Computed values

We ran PBE+D3(BJ) on trigonal HfSSe (space group P3m1, #156) and found that its unit-cell edge length a is 3.668 angstrom and its c-axis length is 17.73 angstrom. We ran PW91 on a neutral vacancy on the phosphorus sublattice (V_{P}) in cristobalite-like BPO4 (30-atom cell) and found that its net spin magnetic moment per cell is 1 μB and its highest spin magnetic moment among all atomic sites is 0.234 μB. We ran DFT-PBE on MnP-type PtGe (space group Pnma, #62) and found that its atomic volume is 16.9 Å³ per atom. In the lab, it shows a volume of 16.08 Å³/atom (diffraction). When IrPtGeSi (space group Pm) is calculated with PET-MAD-S 1.6 (machine-learned potential), the bulk elastic modulus is 161 GPa. We ran DFT (LDA) on monoclinic HfZrS2Te2 (space group Pm, #6) and found that its mean density of states in a window of roughly ±0.4 eV centred on E_F is 0.220 states/eV per atom. We ran MACE-MPA-0+D3(BJ) (machine-learned potential) on triclinic Hf4As2O4BrCl (space group P1, #1) and found that its shear sound speed (polycrystalline) is 2.190 km/s and its Debye temperature derived from elastic moduli is 291.2 K. When the (110) surface of tetragonal Ba3ZnP2S (space group P4/mmm, #123) (6.6 Å film) is calculated with HSE06@PBE, the calculated E_g is 1.50 eV. When the (11-20) surface of In5P3As2 (space group R3m) (6.3 Å film) is calculated with DFT-PBEsol, the specific surface energy is 0.65 J m-2. We ran DFT-PBE on monoclinic Na4SiGeSO5 (space group Cm, #8) and found that its average electron effective mass is 0.45 m_0. When the (11-20) surface of rhombohedral ordered MgS0.6Se0.4 (space group R3m, #160) (8.2 Å film) is calculated with rSCAN, the electron affinity is 3.12 eV. When a sheet of InTe (space group R3m) (3 layers) is calculated with DFT-PBE (remark: doubtful), the VBM depth below vacuum is 4.79 eV. We ran DFT-PBE on a neutral Si-on-Ni antisite in CoNiSi4 (space group R-3m) (24-atom cell, from the pure elements) (remark: doubtful: it includes the strain energy of another functional's geometry) and found that its defect formation enthalpy ΔH_f is 3.24 eV. When cubic ordered ZnTe0.75Se0.25 (space group P-43m, #215) is calculated with DFT (LDA) (remark: doubtful: it includes the strain energy of another functional's geometry), the E_f is -0.44 eV atom⁻¹. We ran DFT-r2SCAN on neutral hydrogen at an interstitial site (H_{i}) in triclinic Sn6Ge5Si (space group P1, #1) (24-atom cell) (remark: doubtful) and found that its mean density of states in a window of roughly ±0.4 eV centred on E_F is 0.139 states/eV per atom. We ran DFT-PBE on the (100) surface of monoclinic ordered W0.5Mo0.5Si2 (space group C2/m, #12) (8.1 Å film) and found that its specific surface energy is 2.28 J m-2. We ran WC on the (110) surface of Nb (7.0 Å film) (remark: doubtful: it includes the strain energy of another functional's geometry) and found that its specific surface energy is 2.40 J m-2. In experiments on Nb (Im-3m), the mean surface energy is 2.1 J/m² (high temperature, printed temperature unit doubtful).